How well do first-principles methods describe KBaFeO3 (Cmce)?

### Volume
| source | value | notes |
|---|---|---|
| r2SCAN+U | 17.92 Å³/atom | calculated |
| PBE+U | 18.52 Å³/atom | calculated |
| measured | 17.81 Å³/atom | diffraction |